Computed values

* HfIr<sub>3</sub>Co<sub>3</sub>As<sub>4</sub> (Amm2): WC theoretical band gap 0.00 eV
* Cs<sub>2</sub>Pd<sub>3</sub>S<sub>4</sub> (Fmmm): DFT-LDA theoretical band gap 1.26 eV
* W<sub>2</sub>MoSi<sub>6</sub> (C2/m): WC theoretical band gap 0.00 eV
* NaCl-type SnSe(001) slab, 17.8 Å thick layer: hybrid DFT (HSE06) theoretical band gap 0.44 eV [measured: bulk SnSe (Pnma): band gap = 0.91 eV (300 K, optical absorption edge)]
* ScAlB<sub>2</sub>N<sub>4</sub> (Pm): B3LYP theoretical band gap 3.77 eV
* WMo<sub>2</sub>S<sub>6</sub> (Cm), 2D slab, layer count 2: HSE06@PBE theoretical band gap 1.80 eV
* galena (PbS) (Fm-3m), (110) surface, 6.3 Å film: DFT (PBEsol) theoretical band gap 0.00 eV [measured: bulk PbS (NaCl type, Fm-3m): band gap = 0.42 eV (300 K, direct)]
* α-AgGaO2 (R-3m), (11-20) surface, 7.5 Å film: DFT-LDA theoretical band gap 0.64 eV [measured: bulk AgGaO2 (3-layer polytype, R-3m): band gap = 2.5 eV (powder, diffuse reflectance)]
* HfNBr (Pmmn), 2D slab, 1 ML: rVV10 theoretical band gap 2.20 eV
* MgCdZn<sub>6</sub>O<sub>8</sub> (Cm): HSE06@PBE theoretical band gap 2.41 eV
* Sc<sub>2</sub>Ge<sub>2</sub>S<sub>5</sub> (P-3m1): LDA (VWN) theoretical band gap 0.86 eV
* HfTiO<sub>4</sub> (C2): hybrid DFT (HSE06) theoretical band gap 4.08 eV [measured: HfTiO4 (orthorhombic, Pbcn): optical gap = 3.42 eV (nanostructure, nanocrystalline sputtered film, allowed indirect transition, optical transmission)]
* KFe<sub>2</sub>S<sub>3</sub>(110) slab (Cmcm), 6.7 Å thick layer: DFT (PBEsol) (remark: doubtful) theoretical band gap 0.00 eV
* Li2TaNbO6 (R-3): HSE06@PBE theoretical band gap 4.82 eV
* IrCoSi<sub>2</sub>(001) slab (P2<sub>1</sub>), 4.6 Å thick layer: DFT (PBE) theoretical band gap 0.00 eV
* Sr<sub>4</sub>Al<sub>3</sub>InSn<sub>4</sub> (P3m1): DFT (PBEsol) theoretical band gap 0.00 eV
* IrNiSi<sub>2</sub>(010) slab (Pmc2<sub>1</sub>), 6.0 Å thick layer: DFT (r2SCAN) theoretical band gap 0.00 eV
* Pb<sub>3</sub>S<sub>2</sub>Se (I4/mmm): DFT (PBE) theoretical band gap 0.42 eV
* MgBe<sub>2</sub>B<sub>2</sub>O<sub>6</sub> (Pnnm): HSE06@PBE theoretical band gap 8.14 eV
* In<sub>4</sub>Ga<sub>4</sub>As<sub>4</sub>Bi<sub>3</sub>Sb (R3m): HSEsol theoretical band gap 0.00 eV
* WSi2, (0001) film, about 9 Å thick: DFT (r2SCAN) theoretical band gap 0.00 eV
* Ga<sub>2</sub>AlNP<sub>2</sub> (Imm2): DFT (PBEsol) theoretical band gap 0.36 eV
* CdHgZn<sub>3</sub>S<sub>5</sub>(11-20) slab (R3m), 7.8 Å thick layer: DFT (r2SCAN) theoretical band gap 2.08 eV
* Pt3S2Se4, sheet: DFT (PBEsol) theoretical band gap 1.44 eV